Computed values

1. BeTe (F-43m): AM05 elastic stiffness constant C33 98.4 GPa, elastic stiffness constant C44 50.1 GPa, elastic stiffness constant C66 50.1 GPa
2. wurtzite InN (P63mc): HSEsol (remark: without LO-TO splitting) top zone-centre optical mode 604 cm^-1; vs measured: InN (F-43m): highest zone-centre phonon = 457 cm⁻¹ (film, Raman scattering)
3. rock-salt NdN: DFT-PBE a-axis length 5.167 angstrom; vs measured: a = 5.15 Å (NaCl type)
4. B2 NiAl (Pm-3m, cubic): DFT-PBEsol a-axis length 2.863 angstrom; vs measured: a = 2.887 Å (B2 (CsCl type), stoichiometric)